DFT-r2SCAN predicts that Ca₅Cu₃ in I4/mcm has a bulk modulus K of 33 GPa.
DFT-r2SCAN gives ScWIr₆ in P4/mmm a mean Bader effective charge QB of Sc of 1.64 e, a mean Bader effective charge QB of W of 1.39 e and a mean Bader effective charge QB of Ir of -0.51 e.
DFT-r2SCAN predicts that CoRu₃As₈ in P2/m has an interband contribution to ε2 at 3 eV of 20 and an interband contribution to ε2 at 5 eV of 16.
DFT-r2SCAN gives Sc₆Ir₅Cu in Cmmm an absorption cross section per unit volume of a small sphere in water from 400 to 700 nm of 23 μm²/μm³ and an absorption cross section per unit volume of a small sphere in water from 700 to 1350 nm of 4.5 μm²/μm³.
DFT-r2SCAN gives Y₂MnGe₃ in Pmm2 a second-order elastic constant C11 of 121 GPa, a second-order elastic constant C12 of 38.1 GPa, a second-order elastic constant C13 of 36.8 GPa, a second-order elastic constant C22 of 133 GPa, a second-order elastic constant C23 of 83.5 GPa and a second-order elastic constant C33 of 167 GPa.
r2SCAN+U predicts that NaAg₂CeCl₆ in P2₁/c has a saturation magnetisation μ_0M_s of 0.045 T.
DFT-r2SCAN predicts that Ni₂CoSi in P4/mmm has a mean Ni Bader volume of 10.4 Å³, a mean Co Bader volume of 10.3 Å³ and a mean Si Bader volume of 10.7 Å³.
r2SCAN+U gives Sr₂FeAuO₆ in C2/m a mean Sr Bader volume of 15.5 Å³, a mean Fe Bader volume of 7.2 Å³, a mean Au Bader volume of 11.8 Å³ and a mean O Bader volume of 12.2 Å³.
r2SCAN+U shifted to the HSE06 gap predicts that Sr₂ScMoO₆ in P2₁/c has a n(0) of 2.28, a high-frequency relative permittivity of 5.22, a RI at 589 nm of 1.58, a long-wavelength birefringence of 0.061, a birefringence Δn at 589 nm of 0.509 and a photon energy at which the direct absorption coefficient reaches 1 μm⁻¹ of 1.76 eV.
DFT-r2SCAN predicts that Y₇SiS₅ in Cmcm has a ħω_p of 2.40 eV, a Fermi-surface rms average of vF of 3.19 ×10⁵ m/s, a product of resistivity and mean free path of 29.4 ×10⁻¹⁶ Ω m², a minimum plasma frequency of 2.00 eV, a maximum plasma frequency of 2.64 eV and a resistivity–mean free path product along the best axis of 26.3 ×10⁻¹⁶ Ω m².
DFT-r2SCAN predicts that Ca₂Au₃ in Immm has a mean Bader effective charge QB of Ca of 1.43 e and a mean Bader effective charge QB of Au of -0.95 e.
DFT-r2SCAN gives Rb₃MnH₈ in P6₃mc a mean Rb Bader volume of 28.7 Å³, a mean Mn Bader volume of 10.7 Å³ and a mean H Bader volume of 11.5 Å³.
DFT-r2SCAN gives TiNbMoIr in F-43m a ħω_p (intraband, unscreened) of 4.00 eV, a lowest volume plasmon energy Ep of 14.45 eV, a solar energy absorption of an opaque layer of 38 %, a light transmittance τv of a 10 nm layer of 10 % and a mean interband ε″ (800–2500 nm) of 35.
DFT-r2SCAN predicts that Cs2ZnBr4 in P21/m has a r2SCAN band gap without spin-orbit coupling of 4.40 eV.
r2SCAN shifted to the HSE06 gap predicts that Pr₂Mo₄O₁₅ in P-1 has a refractive index at 589 nm in a direction 26° from the a axis of 2.04, a refractive index at 589 nm at 40° to the c axis of 2.08 and an index of refraction at 46° to the b-axis for a wavelength of 589 nm of 2.10.
DFT-r2SCAN predicts that MgBe₂F₆ in C2/c has a me* of 0.62 m0.
DFT-r2SCAN gives chalcopyrite copper gallium disulfide in I-42d a pressure coefficient of the band gap dE_g/dP of 63.3 meV/GPa, a calculated band-gap deformation potential dE_g/d ln V of -5.44 eV, a calculated direct-gap volume deformation potential aV of -5.44 eV and a bulk modulus of 85.9 GPa. Experimentally, it has a pressure slope of the gap of 34 meV/GPa (300 K, A transition) and a bulk modulus of 96 GPa.
DFT-r2SCAN predicts that Rb2MgPu3O12 in R-3m has a Pu–O nearest-neighbor distance of 1.84 Å, a Mg–O nearest-neighbor distance of 2.05 Å and a Rb–O nearest-neighbor distance of 3.23 Å.
DFT-r2SCAN predicts that Y₄NiGe₈ in Pmm2 has a ħω_p of 4.21 eV, a Fermi-surface rms average of vF of 6.68 ×10⁵ m/s, a product of resistivity and mean free path of 20.1 ×10⁻¹⁶ Ω m², a minimum plasma frequency of 1.87 eV, a maximum plasma frequency of 5.31 eV and a resistivity–mean free path product along the best axis of 13.5 ×10⁻¹⁶ Ω m².
DFT-r2SCAN gives Fe₂CoPt₆ in Fmmm a mean Fe Bader volume of 9.4 Å³, a mean Co Bader volume of 9.9 Å³ and a mean Pt Bader volume of 16.7 Å³.
DFT-r2SCAN gives PdSi3P2 in P1 an electron DOS effective mass of 0.31 m0, an effective density of states at the conduction band edge at room temperature of 4.3e+18 cm^-3, a gap to the next-higher conduction band of 0.87 eV, a hole effective mass of 0.32 m0, a density-of-states mass md* for holes of 0.67 m0 and a VB effective density of states at room temperature of 1.4e+19 cm^-3.
DFT-r2SCAN predicts that anti-Ruddlesden-Popper Ca₄P₂O has an ab-plane effective electron mass of 0.26 m0 and an electron effective mass me* along the c direction of 1.1 m0.
DFT-r2SCAN gives MgZrPd2Sb2 in I-42d a r2SCAN band gap without spin-orbit coupling of 0.39 eV.
DFT-r2SCAN predicts that Sr2MgIn4Ga3 in P-4m2 has a reflectance at a wavelength of 450 nm of 61 %, a reflectance at a wavelength of 550 nm of 61 %, a reflectance at a wavelength of 633 nm of 62 % and a reflectance at a wavelength of 650 nm of 62 %.
DFT-r2SCAN gives Cs₂KScAs₂ in Ibam a r2SCAN band gap without spin-orbit coupling of 1.50 eV.
r2SCAN+U gives BaCo(CO3)2 in P-1 an effective mass of electrons along the crystallographic a axis of 40 m0.
DFT-r2SCAN predicts that iridium(IV) selenide (IrSe₂) in Pnma has a volume per atom of 19.8 Å³/atom. As measured, it has a volume of 19.35 Å³/atom (diffraction).
DFT-r2SCAN predicts that Sr₆Ga₅N in R-3c has a Ga 4s electron count per atom (filled states) of 1.3, a barycentre of the filled part of the Ga 4s band referenced to the Fermi energy of -5.72 eV, a Ga 4p electron count per atom (filled states) of 2.7, a barycentre of the filled part of the Ga 4p band referenced to the Fermi energy of -1.99 eV, a N 2p electron count per atom (filled states) of 4.8 and a barycentre of the filled part of the N 2p band referenced to the Fermi energy of -2.13 eV.
r2SCAN+rVV10 predicts that AuTa₂S₆ in C2/m has a volume per atom of 19.9 Å³/atom.
DFT-r2SCAN predicts that Ca₃SiO₄Cl₂ in P2₁/c has an effective mass of conduction electrons along a direction inclined 14° to the reciprocal lattice vector a* of 0.49 m0, an effective mass of electrons along the crystallographic b axis of 0.60 m0 and an effective mass mn* for electrons 14° away from the c axis of 0.63 m0.
DFT-r2SCAN predicts that BiGaO₃ in Pnma has an E(VB) − E(VB−1) of 0.00 eV.
DFT-r2SCAN gives Ca₅MgZn in P4/mmm an interband contribution to ε2 at 0.5 eV of 66, an interband contribution to ε2 at 0.75 eV of 35, an interband contribution to ε2 at 1 eV of 29, an interband contribution to ε2 at 1.25 eV of 24, an interband contribution to ε2 at 1.5 eV of 15 and an interband contribution to ε2 at 2 eV of 6.3.